Computed values

[HSE06] RbV2HSe2 [P4/mmm, tetragonal]: computed Eg (direct) = 2.05 eV, density ρ = 4.66 g/cc
[HSE06] Se6Br4 [C2/m, monoclinic]: computed Eg (direct) = 1.99 eV
[HSEsol] LiBF4 [I-42m, tetragonal]: computed Eg (direct) = 11.25 eV, density ρ = 2.36 g/cc, energy relative to competing phases = 37 meV per atom; vs expt.: LiBF4 (orthorhombic): density = 1.967 g/cm³
[r2SCAN+D4] (C12H8Cl)Cl [P-1]: computed Eg (direct) = 3.42 eV
[HSE06] Hf2ON2 [I-42d, tetragonal]: computed Eg (direct) = 2.96 eV
[HSE06] Tl2O3 [P2_1, monoclinic]: computed Eg (direct) = 0.35 eV; vs expt.: Tl2O3 (Ia-3): optical gap = 1.6 eV
[HSE06] RbNaO [Pnma, orthorhombic]: computed Eg (direct) = 4.02 eV
[HSE06] Ag2PdBr6 [P-31c, trigonal]: computed Eg (direct) = 0.88 eV
[HSE06] KVF6 [P-31c, trigonal]: computed Eg (direct) = 5.21 eV
[PBE0] SrLa2Ga2O7 [I4/mmm, tetragonal]: computed Eg (direct) = 5.76 eV, density ρ = 6.71 g/cc, energy relative to competing phases = 43 meV per atom
[HSE06] Sr2Fe2OS2F2 [I4/mmm, tetragonal]: computed Eg (direct) = 3.04 eV
[r2SCAN+rVV10] Na2PtBr6 [R-3, rhombohedral]: computed Eg (direct) = 1.90 eV
[HSE06] Lu2Zr3O9 [P1, triclinic]: computed Eg (direct) = 5.85 eV
[HSE06] Ba2Fe2OSe2F2 [I4/mmm]: computed Eg (direct) = 3.05 eV
[HSE06] K2ZnTe2 [P-4m2, tetragonal]: computed Eg (direct) = 1.48 eV; vs expt.: K2ZnTe2 (Ibam): band gap = 3.0 eV (powder, optical)
[HSE06] BaZnF4 [Cmc2_1, orthorhombic]: computed Eg (direct) = 7.15 eV, density ρ = 5.07 g/cc, energy relative to competing phases = -3 meV per atom